DFT results

[vdW-DF-cx] Cu2ZnGeSe4 in I-4: lattice constant a = 5.597 Å, lattice constant c = 11.100 Å; vs experimental value: a = 5.61 Å (X-ray diffraction)
[OFR2] monoclinic copper germanium sulfide in Cc: bulk modulus = 82 GPa
[G0W0 from PBE] alpha-Cs3Sb2Cl9 in P321, on the r2SCAN+rVV10 structure: theoretical least direct gap = 3.82 eV; vs experimental value: Cs3Sb2Cl9 (orthorhombic beta phase, Pnma): optical gap = 2.98 eV (UV-vis diffuse reflectance)
[PBEsol] 6H-Ba3ZnSb2O9: formation energy = -2.2 eV/atom
[revPBE+D3] AuIn2 in Fm-3m: isotropic shear modulus = 20.2 GPa, isotropic Young's modulus = 54.9 GPa, isotropic Poisson's ratio = 0.359, elastic constant C11 = 88.6 GPa, elastic constant C12 = 53.3 GPa, elastic constant C13 = 53.3 GPa
[PBE+D3] perovskite potassium tantalate: lattice constant a = 4.004 Å; vs experimental value: a = 3.99 Å (perovskite, cubic perovskite cell)
[rVV10] Mg7Si4O14(OH)2 in C2: lattice constant a = 10.304 Å, lattice constant b = 11.729 Å, lattice constant c = 5.724 Å, cell angle β = 126.45 degrees
[r2SCAN] K2Mo2O7 (potassium dimolybdate) in P-1: cohesive energy = 5.24 eV per atom
[vdW-DF3-opt2] Ni3Sn4 in C2/m: lattice constant a = 12.234 Å, lattice constant b = 4.057 Å, lattice constant c = 5.237 Å, cell angle β = 104.89 degrees; vs experimental value: a = 12.214, b = 4.06, c = 5.219 Å (diffraction, on the paper's own axes)
[HSE06+D3] EuF2 in Fm-3m: bulk modulus = 75 GPa; vs experimental value: bulk modulus = 64.4 GPa (fluorite, 300 K, adiabatic, ultrasonic pulse)
[revTPSS] monoclinic nickel diphosphide in C2/c: lattice constant a = 6.281 Å, lattice constant b = 5.595 Å, lattice constant c = 5.595 Å, cell angle β = 120.48 degrees; vs experimental value: a = 6.374, b = 5.616, c = 5.629 Å (single crystal, 100 K, single-crystal X-ray diffraction, on the paper's own axes)
[LDA] Ba3Cr2O8 in R-3m: net magnetic moment = 0.2 μB/atom
[HSE06] PbFCl-type strontium fluorochloride: bulk modulus = 50 GPa; vs experimental value: bulk modulus = 61 GPa
[revPBE] alpha-phosphorus sesquisulfide in Pnma (remark: it relaxed far from the starting structure): volume = 60 Å³/atom; vs experimental value: volume = 24.29 Å³/atom (diffraction)
[PBEsol] InN (indium nitride) (remark: without LO-TO splitting): highest zone-center phonon frequency = 562 cm-1; vs experimental value: InN (F-43m): highest zone-centre phonon = 457 cm⁻¹ (film, Raman scattering)
[OFR2] orthorhombic zinc silicon nitride: volume = 10 Å³/atom
[PBEsol] NaBaP3O9 in P212121: lattice constant a = 5.794 Å, lattice constant b = 11.084 Å, lattice constant c = 12.309 Å; vs experimental value: a = 5.785, b = 11.055, c = 12.278 Å (diffraction, on the paper's own axes)
[optB86b-vdW] KV4O10 in Cmcm: spin moment of V = 0.19 μB
[SCAN] Hg3AsS4Br in P63mc: volume = 26 Å³/atom
[HSEsol] KCu4AsS4 in P21: theoretical least direct gap = 2.33 eV
[optB86b-vdW] A15 Cr3Ga: spin moment of Cr = 0.00 μB
[vdW-DF-cx] Cr5Si3 in I4/mcm: spin moment of Cr = 0.00 μB, spin moment of Si = 0.00 μB
[HSE06] YIG (YIG), after r2SCAN+U structural relaxation (remark: on the structure from r²SCAN+U, of the electrons alone, at long wavelengths): refractive index = 2.14, birefringence = 0.000; vs experimental value: refractive index = 2.22 (single crystal, at 1153 nm)
[RPBE] SrIn2As2 in P63/mmc: lattice constant a = 4.354 Å, lattice constant c = 18.569 Å; vs experimental value: a = 4.222, c = 18.11 Å (hexagonal EuIn2P2 type, single crystal, 200 K, single-crystal X-ray diffraction)
[RPBE] Yb2CdS4 in Fd-3m: formation energy = -1.3 eV/atom
[rev-vdW-DF2] α-bismuth: longitudinal speed of sound = 2.39 km/s, transverse speed of sound = 1.28 km/s, Debye temperature = 124 K; vs experimental value: longitudinal speed of sound = 2.18 km/s (plate (bulk) velocity), transverse speed of sound = 1.1 km/s (293 K, isotropic solid), Debye temperature = 120 K (compiled low-temperature limit)
[r2SCANh] CaB6 (calcium hexaboride) in Pm-3m: theoretical least direct gap = 0.38 eV; vs experimental value: band gap = 1.0 eV
[BLYP] orthorhombic strontium hafnate in Pnma: volume = 14 Å³/atom
[PBE] tetragonal lead tungstate: formation energy = -1.9 eV/atom; vs experimental value: formation enthalpy = -268.1 kcal/mol, or -1.938 eV/atom (stolzite)
[optB86b-vdW] rock-salt CsF in Fm-3m: bulk modulus = 27 GPa; vs experimental value: bulk modulus = 23.89 GPa (NaCl structure, 298 K, from single-crystal elastic constants)
[BLYP] La3Se4 in I-43d: formation energy = -2.0 eV/atom; vs experimental value: formation enthalpy = -1.984 eV/atom (298 K)
[PBEsol] P2Se5 (phosphorus pentaselenide) in P21/c: lattice constant a = 6.889 Å, lattice constant b = 20.023 Å, lattice constant c = 5.525 Å, cell angle β = 113.04 degrees